At the DFT-PBE level, the (0001) surface of ScZn3 in P6_3/mmc, hexagonal (slab thickness = 4.4 Å) shows a surface energy per unit area of 1.08 J/m².
According to MACE-MPA-0 (machine-learned potential), the (1 1 0) surface of Fe2CoNi in P4/mmm, tetragonal (slab thickness = 3.6 Å) has a surface energy per unit area of 2.13 J/m².
According to DFT-PBEsol, Li6Sb2SeS5 in P1, triclinic (remark: doubtful) has a me* of 0.80 m_0.
According to Stillinger-Weber (force field), Cd3ZnSe4 in Cm, monoclinic has a Voigt–Reuss–Hill shear modulus of 31.60 GPa, a polycrystalline Young's modulus (Hill) of 80.10 GPa, a Poisson's ratio (Voigt–Reuss–Hill average) of 0.268, a longitudinal sound velocity vl (polycrystalline) of 4.196 km s⁻¹, a polycrystalline shear wave velocity of 2.364 km s⁻¹ and a Debye characteristic temperature from elastic data of 263.0 K.
According to PBE0@PBE, a two-dimensional structure of skippenite (Bi2Se2Te) (2 layers thick) has a valence band maximum below the vacuum level of 6.09 eV.
According to DFT-PBEsol, LiNbO3-type lithium metatantalate has a cell volume per atom of 10.5 Å3/atom. As measured, it has a volume of 10.57 Å³/atom (293 K, diffraction).
According to WC, an As-for-Ge substitution (next to 2 Ni, 3 Pd and 1 Pt) in PtPd2NiGe4 in Pm, monoclinic (25% As doping) has a density of states within about 0.4 eV of the Fermi energy of 0.389 states/eV per atom.
At the DFT-r2SCAN level, the (11-20) surface of HgMg3S2Se2 in P3m1, trigonal (slab thickness = 8.3 Å) shows a valence band maximum below the vacuum level of 6.28 eV.
According to r²SCAN+rVV10, a two-dimensional structure of AuI (aurous iodide) in P4_2/ncm, tetragonal (layer number N = 1) has an electron affinity χ of 3.16 eV.
At the DFT-r2SCAN level, a N-for-P substitution (site 2 of 3) in In5AlP4As2 in Cm, monoclinic (1 out of 12) shows a substitution energy E_sub of 1.10 eV.
At the DFT-PBEsol level, Hf2TiC3 in P-3m1, trigonal shows a cell parameter a of 3.201 Å, a lattice parameter c of 7.803 Å, a ρ_calc of 10.57 g/cm³, an average nearest-neighbor distance of 2.248 Å and a closest atom–atom distance of 2.210 Å.
At the DFT-PBEsol level, MgZn3F8 in Immm shows a theoretical bandgap of 4.01 eV.
At the PBE+D3(BJ) level, the (11-20) surface of Ga2AlNP2 in P3m1, trigonal (slab thickness = 7.3 Å) (remark: doubtful: it includes the strain energy of another functional's geometry) shows a surface energy per unit area of 0.83 J/m².
According to SevenNet-l3i5 (machine-learned potential), ilmenite-type MgSnO3 in R-3 has an enthalpy of formation of -2.08 eV per atom.
According to DFT-r2SCAN, a neutral N vacancy (next to 1 Al and 5 Sc) in Sc3GaAlN5 in Cm, monoclinic (calculated in a cell of 30 atoms) has a theoretical largest gap near EF of 0.444 eV and a theoretical highest occupied to lowest unoccupied eigenvalue gap of 0.000 eV.
At the DFT-PBE level, the (10-10) surface of CdZrN2 in R-3m, rhombohedral (slab thickness = 5.7 Å) shows an E_vac − EF of 3.73 eV.
According to DFT-PBE, the (010) surface of SnGeO4 in P21/c (7.0 Å film) has a surface energy per unit area of 0.87 J/m².
According to DFT-PBE, InP (indium monophosphide) has a bulk elastic modulus of 60 GPa. In experiments on it, the bulk modulus is 71 GPa (cubic).
At the HSE06@PBE level, a two-dimensional structure of Si4H (Br substituted for the outermost H atoms) shows a theoretical smallest direct gap of 2.243 eV.
At the PBE+U level, Hf2MoWO10 in Pm, monoclinic shows a theoretical bandgap of 0.63 eV.
According to DFT-PBE, WN in P3m1 (under +1.2% of biaxial strain in the (0001) plane) has a cell parameter a of 2.906 Å and a lattice parameter c of 2.876 Å.
According to r²SCAN+D3(BJ), As substituting for Se (next to 2 Ge and 1 Sn) in SnGeSe4 in P2/m (1 in 16) has a substitution energy E_sub of 1.56 eV.
At the DFT-PBE level, Au2Ge2Te5 in P-3m1, trigonal (remark: without LO-TO splitting) shows a highest phonon wavenumber at q = 0 (without LO–TO splitting) of 145 1/cm.
According to LAK, C substituting for N in rock-salt ZrN in Fm-3m (12.5% C) has a density of states within about 0.4 eV of the Fermi energy of 0.303 states/eV per atom.